Simulation summary

Compound & Symmetry & System & measured & Theory & Remark & Result \\
\hline
silicon(IV) oxide & P6322 & -0.8% axial strain in the [11-20] direction & - & non-SCC DFTB (tight binding) & - & strain energy E_s 0.210 meV atom⁻¹; axial stress under uniaxial loading (tensile positive) -0.577 GPa \\
MgLi2GeS4 & I-4 & - & - & PBEsol & - & formation energy from the elements -1.05 eV per atom \\
InMo2C & R3m & - & - & PET-OMAD-S (machine-learned potential) & without LO-TO splitting & highest Γ-point phonon frequency 616 1/cm \\
C6H8B2Te4 & P-1 & at p = 0.5 GPa & - & DSH & - & computed electronic band gap 2.88 eV \\
ZnMg3STe3 & R3m & - & - & PET-OMat-S (machine-learned potential) & - & isotropic shear modulus μ (Hill approximation) 15.00 GPa; VRH Young's modulus 39.98 GPa; elastic stiffness coefficient c11 64.74 GPa; elastic stiffness coefficient c12 32.60 GPa; elastic stiffness coefficient c13 25.11 GPa; elastic stiffness coefficient c33 64.28 GPa \\
CV2 & Pbcn & - & - & MS-B86bl & - & DOS near E_F (about ±0.4 eV) 0.603 states/eV per atom \\
Al2Ga2InP5 & I-4m2 & biaxial ε_∥ = -4.5%, (001) plane & - & GFN1-xTB (tight binding) & - & cell volume per atom 21.6 A^3/atom \\
AlLaF6 & Fm-3m & -2% axial strain in the [110] direction & - & EV93 & doubtful & directional harmonic mean hole mass ⟨1/m_h*⟩⁻¹ 5.800 m_0 \\
Ga2Se2Te & I41md & biaxial ε_∥ = -0.75%, (001) plane & unstrained Ga2Se2Te (I41md): volume = 28.26 Å³/atom (diffraction) & PBEsol & - & cell volume per atom 27.9 A^3/atom \\
GaS & R-3m & -1% biaxial strain in the (10-10) plane & GaS (3-layer polytype, R-3m): band gap = 2.55 eV (film, room-temperature photoluminescence) & LDA & - & computed E_g^dir 1.482 eV \\
Ni5CoFeMn & Amm2 & - & - & PBEsol & doubtful: two programs disagree under PBEsol & degree of spin polarisation around E_F -12.39 % \\
BaSrZn6In & P3m1 & - & - & HSE06 & - & DOS near E_F (about ±0.4 eV) 0.394 states/eV per atom \\
Ge4Sn2S3Se3 & Cm & - & - & PBEsol & - & ⟨d⟩ from the Ge site to its 6 NNs 2.785 angstrom \\
TaBiBa2O6 & C2/m & +3% (010) biaxial strain, out-of-plane dimension fixed & - & HSE06 & doubtful: two programs disagree under PBEsol & strain energy E_s 25.12 meV atom⁻¹ \\
Cu4SrGe3 & P4/mmm & - & - & rev-vdW-DF2 & - & computed electronic band gap 0.00 eV \\
Zn4SSe3 & Pmm2 & - & - & r2SCAN & - & formation energy from the elements -0.88 eV per atom \\
Ge3SiC4 & P-6m2 & +1% axial strain in the [11-20] direction & - & GFN1-xTB (tight binding) & doubtful: it relaxed to a cell whose proportions differ from the given one's by over 8% & electron effective mass m* 0.57 m_0 \\
OsRu3Te4Se4 & C2/m & +0.75% axial strain in the [100] direction & - & r2SCAN & - & longest Os bond length in the first coordination shell 2.610 angstrom; average lateral strain -0.197 % \\
Al3InTe4 & P63mc & - & - & MACE-MPA-0+D3(BJ) (machine-learned potential) & - & formation energy from the elements -0.28 eV per atom \\
HfFe2In & P4/mmm & on the lattice of TiFe2In & - & PBEsol & - & orbital moment of the most magnetic element 0.024 μ_B \\
Cd3Zn5Se4Te4 & R3m & - & - & PET-OMAD-S (machine-learned potential) & without LO-TO splitting & highest Γ-point phonon frequency 222 1/cm \\
TlInBr6 & R-3 & - & - & SevenNet-0 (machine-learned potential) & - & formation energy from the elements -0.72 eV per atom \\
GaCrB2O6 & R-3 & +2.25% axial strain in the [0001] direction & - & PBEsol+SOC & - & total magnetic moment per atom 0.30 μB per atom \\
Rh5VNb4 & P4/mmm & - & - & PET-OMat-S (machine-learned potential) & - & isotropic shear modulus μ (Hill approximation) 74.81 GPa; VRH Young's modulus 200.7 GPa; elastic stiffness coefficient c11 338.0 GPa; elastic stiffness coefficient c12 110.0 GPa; elastic stiffness coefficient c13 170.7 GPa; elastic stiffness coefficient c33 321.4 GPa \\